Computed values

tetragonal CsKNa2Se2 (cesium potassium sodium selenide) in #99 by B1WC → calculated energy gap 2.87 eV
monoclinic SrTaF7 (strontium tantalum fluoride) in #11, (010) surface, 7.2 Å thin film by DFT (PBEsol) → calculated energy gap 5.85 eV
orthorhombic HfPtSi2 (hafnium platinum silicide) in #31 by DFT (PBEsol) → calculated energy gap 0.00 eV
tetragonal MnNi2 intermetallic in #141, (001) surface, 10.8 Å thin film by HSEsol → calculated energy gap 0.00 eV
rhombohedral Nb2V3Mo2 intermetallic in #166, (0001) surface, 18.7 Å thin film by SOGGA → calculated energy gap 0.00 eV
tetragonal Mg4AlSn intermetallic in #123, (101) surface, 15.4 Å thin film by DFT (r2SCAN) → calculated energy gap 0.00 eV
monoclinic SrNi2In2 intermetallic in #12, (110) surface, 11.4 Å thin film by DFT (LDA) → calculated energy gap 0.00 eV
CrB-type YGe(100) surface, 4.2 Å thin film by hybrid DFT (HSE06) → calculated energy gap 0.00 eV [measured: bulk YGe (Cmcm): band gap = 0 eV (metallic, no gap)]
rhombohedral Au3AgZn4 intermetallic in #166, (11-20) surface, 11.0 Å thin film by hybrid DFT (HSE06) → calculated energy gap 0.00 eV
orthorhombic Y3RhPd2InSn2(010) surface in #38, 13.3 Å thin film by DFT (PBEsol) → calculated energy gap 0.00 eV
rhombohedral SrGe2 (strontium germanide) in #166, (11-20) surface, 8.2 Å thin film by hybrid DFT (HSE06) (remark: doubtful: the gap is so narrow that the bands may be crossed or inverted) → calculated energy gap 0.09 eV
tetragonal CuAl2Ru2 intermetallic in #83 by r²SCAN+rVV10 → calculated energy gap 0.00 eV
tetragonal SrPdZnGa2 intermetallic in #119, (100) surface, 4.4 Å thin film by HISS → calculated energy gap 0.00 eV
triclinic In3Ga3NP4As in #1 by r²SCAN+D3(BJ)-ATM → calculated energy gap 0.71 eV
tetragonal Ra2TeF2 in #139 by HLE16 → calculated energy gap 3.64 eV
orthorhombic RuGa2 intermetallic in #70 by HSEsol → calculated energy gap 0.60 eV [measured: band gap = 0.36 eV (polycrystal, 95% dense, Arrhenius fit of resistivity above 500 K)]